First-principles data

GGA-PBEsol run on Mg2SrBaP2H2 (P3m1), 1 + 1 superlattice finished: heat of formation = -0.82 eV atom⁻¹
rMS-RPBEl run on AlCoFeMnSc2 (P21/m), 1 + 1 superlattice (remark: doubtful: it includes the strain energy of another functional's geometry) finished: heat of formation = -0.26 eV atom⁻¹
revTPSS run on RhPt2AlGa (Cmmm), 1 + 1 superlattice (remark: doubtful: it includes the strain energy of another functional's geometry) finished: heat of formation = -0.71 eV atom⁻¹
r²SCAN-L run on Mg4CoCu3 (P4/mmm) (remark: doubtful: it includes the strain energy of another functional's geometry) finished: heat of formation = -0.09 eV atom⁻¹
rMS-RPBEl run on Cu4Pt3Pd3 (P2/m), 1 + 1 superlattice (remark: doubtful: it includes the strain energy of another functional's geometry) finished: heat of formation = -0.06 eV atom⁻¹
GGA-PBEsol run on GaAuBa (Pnma) finished: heat of formation = -0.61 eV atom⁻¹
GGA-PBEsol run on Ga2CdZnO5 (R3m), 2 + 2 superlattice finished: heat of formation = -1.57 eV atom⁻¹
GGA-PBEsol run on CuScSi (Pnma) finished: heat of formation = -0.71 eV atom⁻¹
r²SCAN+D3(BJ) run on ZrSeHI, sheet finished: heat of formation = -1.16 eV atom⁻¹
r²SCAN run on Hf6CN (P312) finished: heat of formation = -0.81 eV atom⁻¹
optPBE-vdW run on InScTe2 (P-6m2), 2 + 2 superlattice finished: heat of formation = -0.84 eV atom⁻¹
WC run on molybdenum monoarsenide (MoAs) (I41md) (remark: doubtful: it includes the strain energy of another functional's geometry) finished: heat of formation = -0.20 eV atom⁻¹
GGA-PBEsol run on Ir2Ru4Zr3Hf3 (P4/mmm), 1 + 1 superlattice finished: heat of formation = -0.73 eV atom⁻¹
r²SCAN run on TaAsP (Cm) finished: heat of formation = -0.63 eV atom⁻¹
HSE run on ScCdMgN (P2/m), 3 + 3 superlattice finished: heat of formation = 0.06 eV atom⁻¹
HSE run on K6OS2 (P-3m1) (remark: doubtful: it includes the strain energy of another functional's geometry) finished: heat of formation = -1.04 eV atom⁻¹
r²SCAN run on PtPdTe2 (P-3m1), 3 + 3 superlattice finished: heat of formation = -0.28 eV atom⁻¹
rMS-RPBEl run on AuCdTi2 (P21/m), 4 + 4 superlattice (remark: doubtful: it includes the strain energy of another functional's geometry) finished: heat of formation = -0.27 eV atom⁻¹
PET-MAD-S 1.6 (machine-learned potential) run on IrGe (Pnma) finished: heat of formation = -0.33 eV atom⁻¹ [lab value: formation enthalpy -66.2 kJ/mol (by direct synthesis calorimetry)]
SevenNet-0 (machine-learned potential) run on InScN2 (Pmn21), 2 + 2 superlattice finished: heat of formation = -0.82 eV atom⁻¹
LDA run on Hg2ZnSSe2 (Cmc21) (remark: doubtful: it includes the strain energy of another functional's geometry) finished: heat of formation = -0.39 eV atom⁻¹
LDA run on GaAlCo2Rh2Mn2 (P-4m2), 1 + 1 superlattice finished: heat of formation = -0.35 eV atom⁻¹
RPA@r²SCAN run on CdAgNaS2 (P3m1) finished: heat of formation = -0.80 eV atom⁻¹
GGA-PBEsol run on Al4Ru6WTi (Pmmm), 1 + 1 superlattice finished: heat of formation = -0.59 eV atom⁻¹
r²SCAN+rVV10 run on Pt2Ni2Ti (P2/m), 1 + 1 superlattice (remark: doubtful: it includes the strain energy of another functional's geometry) finished: heat of formation = -0.24 eV atom⁻¹
rev-vdW-DF2 run on Cd2Pb4Se3S3 (Pmmm), 1 + 1 superlattice (remark: doubtful: it includes the strain energy of another functional's geometry) finished: heat of formation = -0.58 eV atom⁻¹
SG4 run on AgPtIr2W2Mo2 (Pmm2), 1 + 1 superlattice finished: heat of formation = -0.10 eV atom⁻¹
LDA run on Zr3Ti3Sn2 (P-3m1), 2 + 2 superlattice (remark: doubtful: it includes the strain energy of another functional's geometry) finished: heat of formation = -0.33 eV atom⁻¹
mBEEF run on Cu4YLaLi2P4 (P-3m1), 1 + 1 superlattice (remark: doubtful: it includes the strain energy of another functional's geometry) finished: heat of formation = -0.87 eV atom⁻¹
PET-OMAD-S (machine-learned potential) run on aluminium arsenide (AlAs) (P42/mnm) finished: heat of formation = -0.36 eV atom⁻¹ [lab value: AlAs (F-43m): formation enthalpy -116.3 kJ/mol (298.15 K)]
r²SCAN run on CuAuPtFe (I-4m2) finished: heat of formation = -0.13 eV atom⁻¹
r²SCAN run on Ca2MgBeSb2H2 (P3m1), 1 + 1 superlattice finished: heat of formation = -0.64 eV atom⁻¹